DFT results

tantalum vanadium oxide TaVO5 [Pm], pressurized to 6 GPa
functional: DFT-LDA
average volume per atom: 11.2 Å³ per atom
measured: TaVO5 (Pnma) at ambient pressure: volume 16.19 Å³/atom (diffraction)

tantalum germanide Ta5Ge3 [I4/mcm], (001) biaxial strain, ε = +2.4%
functional: PET-MAD-S 1.6 (machine-learned potential)
average volume per atom: 17.0 Å³ per atom

Mo2W2SeTe7 [Pm]
functional: rVV10
average volume per atom: 26.3 Å³ per atom

Ba2NbSnSe6 [P4/mmm]
functional: DFT (PBE)
average volume per atom: 30.2 Å³ per atom

Ta3WS8 [Imm2]
functional: PBE+D3(BJ)
average volume per atom: 18.5 Å³ per atom

HfNbTi2Si4 [Pmmm], at 4 GPa
functional: r2SCAN meta-GGA
average volume per atom: 15.1 Å³ per atom

Sr3AsSb [Pm-3m]
functional: vdW-DF-C09
average volume per atom: 38.1 Å³ per atom

WMg2GeO6 [R3]
functional: DFT (PBE)
average volume per atom: 11.4 Å³ per atom